Task: estimate the r2SCAN result for Al1 Sc1 Zr1 in I4mm.
Answer: ΔEf -0.3 eV atom⁻¹

Q: What does PBEsol+D3(BJ) give for Cs4 Hg1 P2 in R-3m?
A: The theoretical band-gap energy is 1.0 eV.

Q: What does MACE-MPA-0 (machine-learned potential) give for LaScCu2O2Te2 in P4mm (remark: without LO-TO splitting)?
A: The highest optical phonon frequency at Γ is 427 cm⁻¹.

Q: What does r2SCAN give for B4 Zr3 in Immm?
A: The ΔEf is -0.9 eV atom⁻¹.

Task: estimate the MS2 result for body-centered cubic Rb.
Answer: density of states within about 0.2 eV of the Fermi energy 0.883 states/eV per atom and mean carrier speed at the Fermi energy 7.665 10⁵ m/s

Q: What does r2SCAN give for NbNiSi in P4/nmm?
A: The theoretical density is 7.378 g/cm3, the average nearest-neighbor distance is 2.413 Å, the lattice parameter a is 3.552 Å, the unit-cell parameter c is 6.409 Å and the average Nb-site bond length (9 nearest neighbors) is 2.766 Å.

Task: estimate the r2SCAN result for Nb1 W1 in P4_2/mmc (in the unit cell of WMo).
Answer: average nearest-neighbor distance 2.583 Å and average Nb-site bond length (14 nearest neighbors) 2.932 Å

Q: What does PET-OMat-S+D3(BJ) (machine-learned potential) give for Ba1 Mg2 Sb2 in C2/c?
A: The ΔEf is -0.7 eV atom⁻¹.

Task: estimate the HSE06+D3(BJ) result for Ga3 S2 Se1 Te3 Tl3 in P1.
Answer: theoretical band-gap energy 0.8 eV

Q: What does DD-r²SCANH give for CdMgSSe in Pm?
A: The theoretical band-gap energy is 3.3 eV.

In the lab, Al2 Ca1 S4 (Fddd) shows a band gap of 4.83 eV (single crystal, 13 K, optical absorption).
Task: estimate the evGW0@r²SCAN result for Al2 Ca1 S4 in R-3m.
Answer: theoretical band-gap energy 3.7 eV

Task: estimate the HSE06 result for Au1 Cu2 La3 Mg3 Zn3 in Imm2.
Answer: atomic volume 22 A^3/atom

Q: What does r2SCAN give for Ba1 K1 Na1 Sn1 in F-43m?
A: The atomic volume is 36 A^3/atom.

Task: estimate the PBEsol result for Al2 Ru5 Ta2 Ti1 in P4/mmm (remark: doubtful).
Answer: c-axis electron-phonon resistivity at 300 K 36.58 micro-ohm cm

Task: estimate the PET-OMAD-S (machine-learned potential) result for Cu2 Ga1 In1 Ti2 in P-6m2.
Answer: C44 53.90 GPa, νH 0.291, polycrystalline longitudinal sound velocity 5.073 km/s, polycrystalline transverse sound velocity 2.754 km/s and Debye temperature ΘD from the average sound velocity 370.0 K

Task: estimate the rVV10 result for Bi2 K2 O2 S1 Se1 in P4mm.
Answer: theoretical band-gap energy 0.5 eV